First-principles data

Task: estimate the HSE06 result for Cu9RhSn2 (space group Immm, orthorhombic).
Answer: calculated electronic band gap 0.00 eV

Q: What does WC give for BaO3Ti (space group R-3, rhombohedral)?
A: The calculated electronic band gap is 3.58 eV.
When BaO3Ti (tetragonal, P4mm) is measured, the band gap is 3.26 eV (298 K).

Q: What does HSE06 give for Co2RhSn (space group P4/mmm, tetragonal)?
A: The calculated electronic band gap is 0.00 eV.

Q: What does GGA-PBEsol give for ordered SnS0.375Se0.125Te0.5 (space group R-3m, rhombohedral)?
A: The calculated electronic band gap is 0.00 eV.

Q: What does AM05 give for AsGa (space group P4_2/mnm, tetragonal) (under biaxial strain of +3.6% in the (001) plane)?
A: The calculated electronic band gap is 0.00 eV.
In experiments on unstrained AsGa (F-43m), the band gap is 1.42 eV (300 K, bulk).

Q: What does MN12-SX give for CdPb3Te4 (space group Pmmm, orthorhombic)?
A: The calculated electronic band gap is 0.40 eV.

Task: estimate the LDA result for ordered YAgSe0.5S1.5 (space group Cm, monoclinic).
Answer: calculated electronic band gap 1.67 eV

Q: What does r2SCAN-L give for orthorhombic Br3CsPb (space group Pnma, orthorhombic)?
A: The calculated electronic band gap is 3.12 eV.

Task: estimate the HSE06 result for ordered PtS1.75Te0.25 (space group R3m, rhombohedral).
Answer: calculated electronic band gap 1.47 eV

Task: estimate the HSE12s result for NZr6 (space group P-31m, trigonal).
Answer: calculated electronic band gap 0.00 eV

Task: estimate the r²SCAN result for CaMo2O5 (space group Pmmn, orthorhombic) (fixed CaV2O5 cell).
Answer: calculated electronic band gap 0.15 eV

Task: estimate the HSE06 result for K2SnTe4Zn2 (space group C2/m, monoclinic).
Answer: calculated electronic band gap 1.02 eV

Q: What does HSE06 give for NiRu5Ti (space group P4/mmm, tetragonal)?
A: The calculated electronic band gap is 0.00 eV.

Task: estimate the vdW-DF3-opt2 result for BiCaIn4Sb (space group Cm, monoclinic).
Answer: calculated electronic band gap 0.00 eV

Task: estimate the HSE06 result for GaInO4Zn (space group R3m, rhombohedral) ([0001], [11-20] shear strain component = +3%).
Answer: calculated electronic band gap 2.94 eV
Experiment gives unstrained GaInO4Zn (R-3m) a band gap of 3.27 eV (powder, optical gap).

Q: What does GGA-PBEsol give for Nb4ZnGeC2 (space group P-6m2)?
A: The calculated electronic band gap is 0.00 eV.

Q: What does GGA-PBEsol give for Ni2O6SbSc (space group R3, rhombohedral) ((11-20)-plane biaxial strain: -1.5%, cell clamped out of plane) (remark: not the ground state)?
A: The calculated electronic band gap is 0.61 eV.

Task: estimate the HSE06 result for ordered K0.5Rb0.5MgAs (space group P4mm, tetragonal).
Answer: calculated electronic band gap 1.84 eV

Q: What does r²SCAN give for Au2Mo3Ti3 (space group R32, rhombohedral)?
A: The calculated electronic band gap is 0.00 eV.

Task: estimate the B3PW91 result for PbBi2SnO6 (space group R3).
Answer: calculated electronic band gap 3.75 eV

Q: What does GGA-PBEsol give for BaZnAsH (space group P4/nmm)?
A: The calculated electronic band gap is 0.16 eV.

Q: What does HSE06 give for IrPt (space group P4/mmm, tetragonal)?
A: The calculated electronic band gap is 0.00 eV.

Task: estimate the DD-RSH-CAM result for rhombohedral BN (under biaxial strain of +0.75% in the (0001) plane).
Answer: calculated electronic band gap 6.39 eV
Experimentally, unstrained BN (3-layer polytype, R3m) has an optical gap of 5.95 eV (8 K, micro-photoluminescence).

Q: What does HSE06 give for Cs2F5OV (space group I4mm, tetragonal)?
A: The calculated electronic band gap is 4.93 eV.

Task: estimate the r²SCAN result for FeHf2Zn3 (space group R-3m, rhombohedral).
Answer: calculated electronic band gap 0.00 eV

Q: What does DD-r2SCANH give for ordered ZnS0.25Se0.5Te0.25 (space group Cm, monoclinic)?
A: The calculated electronic band gap is 2.36 eV.

Task: estimate the HSE06 result for Ge3Pb (space group R3m, rhombohedral).
Answer: calculated electronic band gap 0.00 eV

Task: estimate the HSE12 result for CdLiPTe4 (space group I-4, tetragonal).
Answer: calculated electronic band gap 1.72 eV

Q: What does OFR2 give for BaAgGa3 (space group I4mm) (+2.4% biaxial strain in the (001) plane)?
A: The calculated electronic band gap is 0.00 eV.

Task: estimate the GGA-PBEsol result for MgO2 (space group Immm) (remark: doubtful: two programs disagree under PBEsol).
Answer: calculated electronic band gap 1.49 eV
When MgO2 (Pa-3) is measured, the optical gap is 4.41 eV (nanostructure, UV-Vis absorption).

Task: estimate the MS0 result for ordered MoS0.5SeTe0.5 (space group R3m, rhombohedral) (under biaxial strain of -2.4% in the (0001) plane).
Answer: calculated electronic band gap 0.80 eV

Task: estimate the HSE06 result for O3ZnZr (space group R3c, rhombohedral).
Answer: calculated electronic band gap 5.53 eV